DFT results

Within PBE, Co$_{3}$Te$_{4}$ in #227 ((001) in-plane biaxial strain of +2%) is found to have a mass density of 7.617 g/cc, a nearest-neighbor distance averaged over all atoms of 2.478 angstrom, a shortest Te–neighbor distance in the first coordination shell of 2.444 angstrom, a maximum distance from Te to its first-shell neighbors of 2.585 angstrom and a strain component in the direction normal to (001) of -2.127 %.
Within PBEsol+D3(BJ), Cs2ClBr in R-3m (remark: doubtful) is found to have a directional harmonic mean hole mass ⟨1/m$_{h}$*⟩⁻¹ of 1.722 m_e.
Within EAM (force field), Fe2Au3 in I4/mmm is found to have a volume per atom of 15 Å^3/atom.
Within PET-OMat-S (machine-learned potential), MgCdZn2Te4 in Cm (+2.25% biaxial strain in the (001) plane, other dimensions held) is found to have a strain energy E$_{s}$ of 8.299 meV atom⁻¹ and a mean in-plane stress (negative in compression) of 1.737 GPa.
AlBNP in #156 ((0001) in-plane biaxial strain of -1%) was studied in PBEsol (remark: without LO-TO splitting), where its ω$_{max}$(Γ) equals 862 cm⁻¹.
CdZnW2O8 in P2 was studied in PBE, where its CBM effective mass equals 1.65 m_e.
Within PBE, CuPt in #123 (at a pressure of 3 GPa) (remark: doubtful) is found to have a density of states within about 0.2 eV of the Fermi energy of 0.884 states/eV per atom.
C$_{5}$Nb$_{2}$Ta$_{3}$ in #12 was studied in PBEsol, where its density of states within about 0.2 eV of the Fermi energy equals 0.330 states/eV per atom.
beta1-NiZn ((001) in-plane biaxial strain of +3%) was studied in PET-MAD-S 1.6 (machine-learned potential), where its volume per atom equals 12 Å^3/atom. In the lab, unstrained NiZn (P4/mmm) shows a volume of 12.19 Å³/atom (diffraction).
Within PBE, InBi in P4/nmm is found to have a volume per atom of 31 Å^3/atom. Experiment gives InBi (P4/nmm) a volume of 29.88 Å³/atom (diffraction).
Within PBE, tetragonal barium peroxide is found to have a volume per atom of 17 Å^3/atom. Measurements on it find a volume of 16.52 Å³/atom (diffraction).
CuGaO$_{8}$W$_{2}$ in #3 ((001) in-plane biaxial strain of -3%) was studied in MACE-MPA-0 (machine-learned potential), where its volume per atom equals 11 Å^3/atom.
Within LDA+U, thortveitite-type manganous pyrophosphate is found to have a maximum site-projected spin moment of 4.217 Bohr magnetons.
TiMo in Cmmm (+0.5% biaxial strain in the (001) plane) was studied in PBE, where its unit cell dimension a equals 3.194 angstrom, its b equals 4.690 angstrom, its lattice constant c equals 4.278 angstrom, its mass density equals 7.453 g/cc, its nearest-neighbor distance averaged over all atoms equals 2.669 angstrom and its shortest Ti–neighbor distance in the first coordination shell equals 2.669 angstrom.
GeO$_{4}$Sn in #164 (at a pressure of 2 GPa) was studied in rigid-ion Morse (force field), where its volume per atom equals 24 Å^3/atom.
Within PBE, WPd in P4/mmm is found to have an elastic-constant Debye temperature T$_{D}$ of 354.0 K.
AlGaMgO$_{4}$ in #74 ((001) in-plane biaxial strain of +1.5%) was studied in HSE06@PBE, where its calculated lowest direct bandgap equals 5.518 eV.
Within PBE+U, NaNiO$_{4}$Sn in #26 is found to have a maximum site-projected spin moment of 1.390 Bohr magnetons.
Within rigid-ion Morse (force field), Fe$_{4}$MgNiO$_{8}$ in #160 ((0001) in-plane biaxial strain of -2.4%) (remark: not the ground state) is found to have a strain energy E$_{s}$ of 12.80 meV atom⁻¹ and a mean in-plane stress (negative in compression) of -8.679 GPa.
Within PBE, Ba2ZrTiO6 in Fm-3m is found to have a wavenumber of the lowest-lying optical phonon at the Brillouin zone centre (negative if imaginary) of 70.76 cm⁻¹ and a relative permittivity ε$_{r}$ (electronic contribution, averaged over directions) of 5.656.
Within PBE, Mg2LaNiCu8 in P63/mmc is found to have a unit cell dimension a of 5.071 angstrom and a lattice constant c of 16.22 angstrom.
Within PBE, RuSi$_{2}$ in #225 (using the CoSi$_{2}$ cell parameters) is found to have a density of states within about 0.2 eV of the Fermi energy of 0.576 states/eV per atom and a mean magnitude of the group velocity on the Fermi surface of 6.661 10⁵ m/s.
Within B3LYP, tetragonal zirconium oxide ((110) in-plane biaxial strain of -3%) is found to have a calculated lowest direct bandgap of 5.866 eV. In experiments on ZrO2 (tetragonal, P42/nmc), the smallest direct gap is 5.87 eV (film, nanostructure, 5 nm layers in Al2O3 nanolaminate, Al2O3 absorption subtracted, optical transmission and reflection).
Within HSE03, S$_{2}$Sn$_{3}$Te in #164 (remark: doubtful: the step to a band edge, which was taken from another method's bands, may not hold here) is found to have a calculated band-gap energy of 0.0 eV.
W3Mo5N8 in P3m1 (at 2 GPa) was studied in PBE, where its density of states within about 0.4 eV of the Fermi energy equals 0.384 states/eV per atom.
CoNi4Si10 in I4/m (at 2.5 GPa) was studied in r²SCAN, where its unit cell dimension a equals 8.417 angstrom, its lattice constant c equals 5.330 angstrom, its mass density equals 5.054 g/cc, its nearest-neighbor distance averaged over all atoms equals 2.295 angstrom, its shortest Si–neighbor distance in the first coordination shell equals 2.293 angstrom and its maximum distance from Si to its first-shell neighbors equals 2.314 angstrom.
Within r²SCAN, B2 AlCo in #221 (remark: doubtful) is found to have a mean magnitude of the group velocity on the Fermi surface of 2.980 10⁵ m/s.
Within GW (G0W0@PBE), Lu2O3 in P-3m1 (remark: doubtful: differences from other cells or methods may come from unequal k-meshes, smearings or other settings) is found to have a calculated band-gap energy of 4.2 eV. In the lab, Lu2O3 (Ia-3) shows a band gap of 5.5 eV.
calcite-type cobalt(II) carbonate (NSP calculation) was studied in PBE, where its unit cell dimension a equals 4.554 angstrom, its lattice constant c equals 14.58 angstrom, its mass density equals 4.525 g/cc and its nearest-neighbor distance averaged over all atoms equals 1.450 angstrom. As measured, CoCO3 (R-3c) has a = 4.662, c = 14.955 Å (powder, X-ray diffraction). As measured, CoCO3 (spherocobaltite, R-3c) has a density of 4.1 g/cm³.
Within HSE06, a 2D sheet of Br$_{6}$SnZn (biaxial strain ε$_{∥}$ = +1%) is found to have an electron affinity of 4.8 eV.
Within SCAN, tellurium in #65 is found to have a density of states within about 0.4 eV of the Fermi energy of 0.560 states/eV per atom.
Within PBE, InAlAsBi in R3m is found to have an enthalpy of formation of -0.1 eV/atom.